DFT results

HSE06+D3 predicts that Ba₈Sn₄S₁₅ in Pca2₁ has an atomic volume of 27.5 Å³/atom.

In experiments on Ag2MoO4 (Fd-3m), the optical gap is 3.38 eV (the highest of five samples, the lowest being 3.30 eV, at an unstated temperature, by diffuse reflectance, on a powder). r²SCAN0 gives β-Ag₂MoO₄ (structure relaxed at the r²SCAN level) a calculated band gap Eg of 4.65 eV.

Experiment gives TlBr (Pm-3m) a bulk modulus of 22.47 GPa (CsCl type, single crystal, 293 K, adiabatic, ultrasonic pulse). optB86b-vdW predicts that CsCl-type TlBr in Pm-3m has a K0 of 25 GPa.

optB88-vdW predicts that Cr₂SiO₄ in Fddd (remark: in its own antiferromagnetic order) has a total magnetic moment per atom of 0.00 μB/atom.

In the lab, ZrMo2 (Fd-3m) shows a bulk modulus of 200.4 GPa (longitudinal and transverse sound velocities). optB88-vdW predicts that ZrMo₂ Laves phase has a K0 of 193 GPa.

GGA-PBEsol gives V₅Ge₃ in I4/mcm a μ_spin(V) of 0.00 μ_B.

BEEF-vdW predicts that CuAs₂O₄ in P4₂/mbc has a rigidity modulus μ of the isotropic aggregate of 11.5 GPa, an isotropic Young's modulus of 28.1 GPa, a polycrystalline Poisson's ratio ν of 0.216, a C11 of 15.1 GPa, a C12 of 7.3 GPa and a C13 of 7.4 GPa.

When Cr2O3 (R-3c) is measured, a = 4.954, c = 13.584 Å (hexagonal). r²SCAN gives eskolaite (Cr₂O₃) an a of 4.944 Å and a lattice parameter c of 13.642 Å.